First-principles data

Formula, Symmetry, System, Method, Remark, Result, lab value
Ba11Ir3O18(O2)2, C2221, -, DFT-r2SCAN, -, formation energy from the elements -2.2 eV atom⁻¹, -
LaCoAl4, Pmma, -, DFT-r2SCAN, -, modulus of rigidity (G) 66 GPa; Young's modulus (Y) 158 GPa, -
MnSnO3, R3c, -, r2SCAN+U, -, volume per atom 12 Å^3/atom, MnSnO3 (R-3): volume 12.02 Å³/atom (diffraction)
Ti2MnFe3, R-3m, -, DFT-r2SCAN, -, E(lowest collinear) − E(spin spiral) 0.0 meV per magnetic atom; spin-spiral twist rate q 0 ° per nm; deviation from collinearity of the nearest mutually rotated spins in the spin spiral 0.00 °; fraction of the spin-twist energy cost canceled by competing exchange interactions 15 %, -
intermetallic Mg2CrBi, P4mm, -, r2SCAN+rVV10, -, net spin moment 0.0 Bohr magnetons per atom, -
MnAlN2 (manganese aluminum nitride), I-42d, -, DFT-r2SCAN, -, modulus of rigidity (G) 78 GPa; Young's modulus (Y) 205 GPa, -
Sr2LaSi (strontium lanthanum silicide), P21/c, -, DFT-r2SCAN, -, volume per atom 41 Å^3/atom, -
RuWO6, P4/m, -, r2SCAN+rVV10, -, volume per atom 13 Å^3/atom, -
NiPd2Cu, Fm-3m, "double counting: fixed, bands: r2scan, kelvin: 600", r2SCAN+DMFT at 600 K with a fixed double counting, -, magnetic-ion PDOS normalized to the total DOS at the poorer DMFT gap edge (0 when the gap is absent or determined by a wide band) 0.00 %, -
Bi2Co2O5, Pccn, -, r2SCAN+U+rVV10, -, formation energy from the elements -1.2 eV atom⁻¹, -
TaNbO4 (tantalum niobium oxide), I41md, (112) slab, DFT-r2SCAN, may be polar, γ_surf 1.3 J m⁻², -
BaSb2O6, P-31m, (2-1-12) surface, DFT-r2SCAN, -, γ_surf 0.9 J m⁻², -